| compound | space group | case | theory | remark | result | experimental value |
|---|---|---|---|---|---|---|
| cubic Sn2Ir | Fm-3m | - | OFR2 | - | density of states within about 0.4 eV of the Fermi level 0.444 states/eV per atom | - |
| purple plague (AuAl2) | Fm-3m | Sc-for-Au substitution (ScAu), 1 in 16 | r²SCAN+SOC | doubtful | density of states within about 0.4 eV of the Fermi level 0.277 states/eV per atom | - |
| hexagonal IrSr3N3 | P63/m | O-for-N substitution (ON), 1 in 12 | TM | - | density of states within about 0.4 eV of the Fermi level 0.592 states/eV per atom | - |
| hexagonal AmRbCO5 | P63/mmc | neutral O vacancy defect (VO) (4-fold site), 48-atom cell | DFT-PBEsol | doubtful | density of states within about 0.4 eV of the Fermi level 0.494 states/eV per atom; spin polarisation near the Fermi level 100 %; largest spin moment on one atom 4.526 μB | - |
| In7AlPSb7 | Pm | Hg substituting for In (site 6 of 7), 7.14% Hg | MS1 | - | density of states within about 0.4 eV of the Fermi level 0.390 states/eV per atom | - |
| V4Cr3Ga | P4/mmm | neutral Cr vacancy (site 1 of 3), 32-atom cell | DFT-PBEsol | - | density of states within about 0.4 eV of the Fermi level 0.909 states/eV per atom | - |
| tetragonal CuSc3Mg2 | P4/mmm | Pb-for-Mg substitution (PbMg), 1 in 8 | r²SCAN+SOC | - | density of states within about 0.4 eV of the Fermi level 0.840 states/eV per atom | - |
| monoclinic Cu3PdLa3 | C2 | - | DFT (r2SCAN) | - | density of states within about 0.4 eV of the Fermi level 0.790 states/eV per atom | - |
| L12 Rh3Ta | - | - | rSCAN | - | density of states within about 0.4 eV of the Fermi level 0.567 states/eV per atom | - |
| monoclinic InTa5 | C2/m | Mo-for-Ta substitution (MoTa) (site 1 of 3), 1 in 20 | r²SCAN+SOC | - | density of states within about 0.4 eV of the Fermi level 0.819 states/eV per atom | - |
| Nb4W3C3N4 | P3m1 | As substituting for N (site 4 of 4), 8.33% As | vdW-DF3-opt2 | - | density of states within about 0.4 eV of the Fermi level 0.211 states/eV per atom | - |
| tetragonal NiRu2TiSi2 | P4mm | - | DFT (r2SCAN) | - | density of states within about 0.4 eV of the Fermi level 0.578 states/eV per atom | - |
| tetragonal Co2YSiP | I4mm | S-for-P substitution (SP), 1 in 5 | hybrid DFT (HSE06) | - | density of states within about 0.4 eV of the Fermi level 0.310 states/eV per atom; spin polarisation near the Fermi level -1.17 %; net spin moment of the cell 7.732 μB; largest spin moment on one atom 1.006 μB | - |
| monoclinic NiPdGe2 | P21/m | - | DFT-PBEsol | - | density of states within about 0.4 eV of the Fermi level 0.325 states/eV per atom | - |
| tetragonal Al7AuLa2 | P4mm | neutral La vacancy defect (VLa) (next to 16 Al), 40-atom cell | optB88-vdW | - | density of states within about 0.4 eV of the Fermi level 0.344 states/eV per atom | - |
| hexagonal Sn3AgPd5 | P63/mcm | neutral Pd vacancy defect (VPd) (11-fold site), 36-atom cell | hybrid DFT (HSE06) | - | density of states within about 0.4 eV of the Fermi level 0.278 states/eV per atom | - |
| tetragonal Zn3AgBa2Sb4 | P-4m2 | Sn-for-Sb substitution (SnSb) (site 1 of 3), 12.5% Sn | DFT (r2SCAN) | doubtful | density of states within about 0.4 eV of the Fermi level 0.234 states/eV per atom | - |
| tetragonal Pt3Cr | I4/mmm | - | HSE03 | - | density of states within about 0.4 eV of the Fermi level 0.811 states/eV per atom; largest spin moment on one atom 3.421 μB | Pt3Cr (Pm-3m): ordered moment 2.88 μB (for Cr, polarized neutron diffraction) |
| TaNbC | P3m1 | - | WC | - | density of states within about 0.4 eV of the Fermi level 0.378 states/eV per atom | - |
| triclinic RhMn2Se4 | P1 | neutral interstitial H (H_i), 35-atom cell | DFT-PBEsol | - | density of states within about 0.4 eV of the Fermi level 0.612 states/eV per atom; spin polarisation near the Fermi level 12.91 %; largest spin moment on one atom 3.179 μB | - |
| Hf10Ga6C | P-31m | neutral Hf vacancy (site 3 of 3), 34-atom cell | DFT (r2SCAN) | - | density of states within about 0.4 eV of the Fermi level 0.643 states/eV per atom | - |
| ScAg2Sb | P4/mmm | neutral Sb-on-Sc antisite, 32-atom cell | hybrid DFT (HSE06) | - | density of states within about 0.4 eV of the Fermi level 0.235 states/eV per atom | - |
| orthorhombic Ni2IrHf5 | Fmmm | neutral Hf vacancy defect (VHf) (15-fold site), 32-atom cell | DFT (r2SCAN) | - | density of states within about 0.4 eV of the Fermi level 0.917 states/eV per atom | - |
| tetragonal Ni6FeGe | P4/mmm | Co-for-Fe substitution (CoFe), 1 in 4 | DFT (r2SCAN) | - | density of states within about 0.4 eV of the Fermi level 0.666 states/eV per atom; spin polarisation near the Fermi level -54.06 %; net spin moment of the cell 24.33 μB; largest spin moment on one atom 3.267 μB | - |
| C15 Co2Ti | Fd-3m | - | HISS | - | density of states within about 0.4 eV of the Fermi level 0.831 states/eV per atom | - |
| TiIrP | Pnma | neutral P-on-Ti antisite, 24-atom cell | BLYP | - | density of states within about 0.4 eV of the Fermi level 0.433 states/eV per atom | - |
| Ta5Pt | Cmmm | - | MGGAC | - | density of states within about 0.4 eV of the Fermi level 0.791 states/eV per atom | - |
| La4Sn3 | I-43d | Al substituting for Sn, 1 in 12 | HISS | - | density of states within about 0.4 eV of the Fermi level 0.367 states/eV per atom | - |
| tetragonal Ag2PdCa3 | P4/mmm | neutral Ag vacancy defect (VAg), 24-atom cell | DFT-PBEsol | - | density of states within about 0.4 eV of the Fermi level 0.565 states/eV per atom | - |
| trigonal Pt4TiS3Se7 | P3m1 | P-for-S substitution (PS) (site 1 of 3), 1 in 9 | r²SCAN+D3(BJ) | - | density of states within about 0.4 eV of the Fermi level 0.195 states/eV per atom | - |
| trigonal BiCuAuIn | P3m1 | neutral In on the Bi site (InBi), 36-atom cell | r²SCAN+SOC | - | density of states within about 0.4 eV of the Fermi level 0.333 states/eV per atom | - |
| tetragonal Al4Ni2MoNb | P-4m2 | neutral Al on the Ni site (AlNi), 32-atom cell | HISS | - | density of states within about 0.4 eV of the Fermi level 0.513 states/eV per atom | - |